crystal; symmetry; method; result; expt.
theta-CuAl2; I4/mcm; B3LYP; "unit-cell parameter a 6.153 Å; unit-cell parameter c 4.817 Å"; a = 6.063, c = 4.872 Å (CuAl2 type (tI12))
CdIn2S4; Fd-3m; LDA; unit-cell parameter a 10.746 Å; a = 10.854 Å (powder X-ray diffraction)
chromium(II) orthosilicate; Fddd; BEEF-vdW; "unit-cell parameter a 5.749 Å; b 9.936 Å; unit-cell parameter c 11.201 Å"; a = 5.7, b = 9.585, c = 11.165 Å (diffraction, on the paper's own axes)
cubic rubidium tetrahydroborate; F-43m; optB88-vdW; unit-cell parameter a 6.883 Å; -
EuGe2-type strontium digermanide; -; r²SCANh; "unit-cell parameter a 4.108 Å; unit-cell parameter c 5.188 Å"; a = 4.104, c = 5.165 Å (diffraction)
wurtzite ZnO; P63mc; r²SCAN; "unit-cell parameter a 3.240 Å; unit-cell parameter c 5.215 Å"; a = 3.249, c = 5.205 Å (wurtzite, synthetic)
thorium oxyselenide; P4/nmm; vdW-DF2; "unit-cell parameter a 4.131 Å; unit-cell parameter c 7.328 Å"; a = 4.038, c = 7.03 Å (PbFCl type)
B2 YAu; -; vdW-DF3-opt2; unit-cell parameter a 3.571 Å; a = 3.559 Å (CsCl type, 298 K)
millerite (NiS); R3m; LDA; "unit-cell parameter a 9.311 Å; unit-cell parameter c 3.072 Å"; a = 9.616, c = 3.152 Å (millerite, 298 K, X-ray diffraction)
A15 niobium-germanium; Pm-3n; vdW-DF2; unit-cell parameter a 5.275 Å; a = 5.144 Å (powder, X-ray diffraction)
L21-Ni₂TiAl; -; BLYP; unit-cell parameter a 5.964 Å; a = 5.87 Å
CdI2-type TiCl2; P-3m1; BEEF-vdW; "unit-cell parameter a 3.632 Å; unit-cell parameter c 6.219 Å"; a = 3.561, c = 5.875 Å
Co3O4; Fd-3m; LAK; unit-cell parameter a 8.160 Å; a = 8.065 Å (spinel, neutron diffraction)
KSb5S8; Pc; PBE; "unit-cell parameter a 8.709 Å; b 19.726 Å; unit-cell parameter c 12.624 Å; unit-cell angle β 133.59 degrees"; -
rocksalt uranium monoxide; -; PBEsol; unit-cell parameter a 4.796 Å; a = 4.92 Å (NaCl type, 298 K)
magnesium antimonide; P-3m1; vdW-DF2; "unit-cell parameter a 4.678 Å; unit-cell parameter c 7.505 Å"; a = 4.562, c = 7.229 Å (trigonal, CaAl2Si2-type, 299.45 K, synchrotron powder XRD)
stibnite Sb2S3; Pnma; PBE; "unit-cell parameter a 12.222 Å; b 3.872 Å; unit-cell parameter c 11.252 Å"; a = 11.284, b = 3.822, c = 11.203 Å (diffraction, on the paper's own axes)
cotunnite-type strontium hydride; Pnma; r²SCAN0; "unit-cell parameter a 6.340 Å; b 3.839 Å; unit-cell parameter c 7.291 Å"; a = 6.382, b = 3.874, c = 7.322 Å (powder X-ray diffraction, on the paper's own axes)
barium azide; P2₁/m; r²SCANh; "unit-cell parameter a 5.446 Å; b 4.384 Å; unit-cell parameter c 9.617 Å; unit-cell angle β 99.23 degrees"; a = 5.448, b = 4.399, c = 9.613 Å (single crystal, single-crystal X-ray diffraction, on the paper's own axes)
Gd1 Rh2 Si2; I4/mmm; optB88-vdW; "unit-cell parameter a 4.079 Å; unit-cell parameter c 10.041 Å"; a = 4.042, c = 9.986 Å (ThCr2Si2-type tetragonal, powder X-ray diffraction)
strontianite (strontium carbonate); Pnma; r²SCAN; "unit-cell parameter a 5.991 Å; b 5.116 Å; unit-cell parameter c 8.426 Å"; a = 6.023 Å (powder X-ray diffraction, on the paper's own axes)
cotunnite-type barium bromide; -; PBEsol; "unit-cell parameter a 8.153 Å; b 4.902 Å; unit-cell parameter c 9.830 Å"; a = 8.276, b = 4.956, c = 9.919 Å (quoted from Brackett et al., on the paper's own axes)
spinel zinc manganite; -; optB86b-vdW; "unit-cell parameter a 5.706 Å; unit-cell parameter c 9.273 Å"; a = 5.72, c = 9.24 Å (hetaerolite)
Ba2SmInTe5; Cmc21; rev-vdW-DF2; "unit-cell parameter a 4.573 Å; b 20.262 Å; unit-cell parameter c 14.113 Å"; a = 4.535, b = 20.151, c = 14.086 Å (153 K, diffraction, on the paper's own axes)
lead tetraborate; Pmn2₁; r²SCANh; "unit-cell parameter a 10.835 Å; b 4.449 Å; unit-cell parameter c 4.238 Å"; a = 10.86, b = 4.463, c = 4.251 Å (293 K, diffraction, on the paper's own axes)
Ba2 Co1 O6 W1; Fm-3m; r²SCAN0; unit-cell parameter a 8.080 Å; a = 8.106 Å (cubic double perovskite, rock-salt ordered, 300 K, neutron powder diffraction)
RTP (rubidium titanyl phosphate); -; rev-vdW-DF2; "unit-cell parameter a 13.007 Å; b 6.535 Å; unit-cell parameter c 10.576 Å"; a = 12.995, b = 6.518, c = 10.582 Å (diffraction, on the paper's own axes)
Au2 Ho1; I4/mmm; vdW-DF-cx; "unit-cell parameter a 3.666 Å; unit-cell parameter c 8.919 Å"; a = 3.675 Å (C11 type)
alpha-lithium metaborate; -; r²SCAN; "unit-cell parameter a 5.827 Å; b 4.357 Å; unit-cell parameter c 6.413 Å; unit-cell angle β 114.89 degrees"; a = 5.853, b = 4.346 Å (monoclinic, infinite BO2 chains, single crystal, P2_1/c setting, single-crystal XRD, on the paper's own axes)
rocksalt calcium telluride; -; RPBE; unit-cell parameter a 6.487 Å; a = 6.34 Å (rock-salt, 298 K)
CsGdHgSe3; Cmcm; vdW-DF3-opt2; "unit-cell parameter a 4.277 Å; b 15.764 Å; unit-cell parameter c 11.071 Å"; a = 4.238, b = 15.73, c = 11.011 Å (153 K, diffraction, on the paper's own axes)
YbAgGe; P-62m; optB86b-vdW; "unit-cell parameter a 7.075 Å; unit-cell parameter c 4.241 Å"; a = 7.05, c = 4.14 Å (hexagonal ZrNiAl-type, 300 K, diffraction)